Computed values

(010)-oriented orthorhombic SiGe surface (Imm2, no. 44), slab thickness 7.9 Å, H-passivated by DFT-PBEsol => conduction band minimum below the vacuum level 3.49 eV
(110)-oriented tetragonal TiNb2CN2 surface (I4mm, no. 107), 8.8 Å thick film by DFT-PBE => calculated band gap 0.00 eV
(001)-oriented B20 manganese monosilicide surface, 6.7 Å thick film by DFT-PBEsol => electron work function 4.37 eV
(11-20)-oriented rhombohedral CsLuS2 surface (R-3m, no. 166), 7.9 Å thick film by DFT (r2SCAN) => conduction band minimum below the vacuum level 1.53 eV
monoclinic TiAu4 (C2/m, no. 12), point defect Mn_Ti, 1/6 substitution by DFT-PBE => a 9.290 Å, cell parameter along the b axis 4.018 Å, lattice parameter c 6.569 Å, average distance from the impurity site to the 12 nearest atoms 2.898 Å, relative change in volume per atom -0.084 %
millerite (nickel(II) sulfide) (R3m, no. 160), (11-20) surface, 4.7 Å thick film by DFT-PBE => γ_surf 0.74 J/m^2
trigonal SnSi4C5 (P3m1, no. 156), point defect Sc_Sn, 1/4 substitution by DFT-PBE (remark: doubtful: it includes the strain energy of another functional's geometry) => energy of substitution -1.42 eV
monoclinic Si2COS (Cc, no. 9) by DFT-PBEsol => volume 15.7 Å³ per atom
(010)-oriented orthorhombic TaWN2 surface (Pmc2_1, no. 26), 17.5 Å thick film by PW91 => DOS within ~0.2 eV of E_F 0.418 states/eV per atom
NiSi2 (Fm-3m) by DFT (LDA) => DOS within ~0.2 eV of E_F 0.290 states/eV per atom, mean Fermi velocity ⟨v_F⟩ 6.892 10⁵ m/s
cubic In (indium) (Fm-3m, no. 225), (001) surface, 16.4 Å thick film by DFT-PBE (remark: doubtful) => DOS within ~0.2 eV of E_F 0.501 states/eV per atom
orthorhombic VNbO4 (F222, no. 22) by DFT-PBEsol => DOS within ~0.4 eV of E_F 0.536 states/eV per atom, spin polarization near the Fermi level 88.14 %, maximum spin magnetic moment on a single atom 1.647 μB
cubic vacancy-ordered double perovskite rubidium hexaiodostannate by PET-OMAD-S (machine-learned potential) => volume 41.7 Å³ per atom [lab value: volume 43.36 Å³/atom (diffraction)]
In2Al2PAs3 (Cm), (010) surface, 10.2 Å film by PBEsol+D3 => calculated band gap 0.83 eV
trigonal TiMoSe2Te2 (P3m1, no. 156), neutral point defect V_Te (next to 3 Ti), 24-atom supercell, referenced to the pure elements by MACE-MPA-0 (machine-learned potential) (remark: doubtful: it includes the strain energy of another functional's geometry) => ΔE_f 0.84 eV
CrFe4 (C2/m), (100) surface, 17.2 Å film by DFT-PBE (remark: doubtful) => electron work function 3.72 eV